Simulation summary

Crystal	Symmetry	System	Functional	Remark	Formation energy per atom [eV atom⁻¹]	observed
K2MgF2Cl2	I4/mmm	-	PET-MAD-S 1.6 (machine-learned potential)	-	-2.70	-
HfPI	P3m1	-	PBE+D3(BJ)	-	-0.91	-
ordered In0.8Ga0.2Sb	R3m	-	PBE+D3(BJ)	doubtful: it includes the strain energy of another functional's geometry	-0.04	-
ScAsO4	I-4	-	DFT (r2SCAN)	-	-2.33	-
CsAu3SbCl	P3m1	-	DFT (PBE)	-	-0.36	-
L12 Ni3Fe	Pm-3m	-	MACE-MPA-0 (machine-learned potential)	-	-0.09	-
TiVGe4	F222	-	PET-OMat-S (machine-learned potential)	-	-0.30	-
ZrTaTi2Si4	Pmm2	-	DFT (PBEsol)	-	-0.53	-
rutile GeO2	P42/mnm	Pnnm before geometry optimization	PBE+D3	doubtful: it includes the strain energy of another functional's geometry	-1.70	formation enthalpy = -580.1 kJ/mol (298.15 K)
LiPd4AuAl2	R-3m	-	DFT (PBEsol)	-	-0.68	-
MnCd3O4	P4/mmm	-	DFT (PBE)	-	-1.05	-
Pt4Ge3Si3	P-6m2	-	SevenNet-l3i5 (machine-learned potential)	-	-0.45	-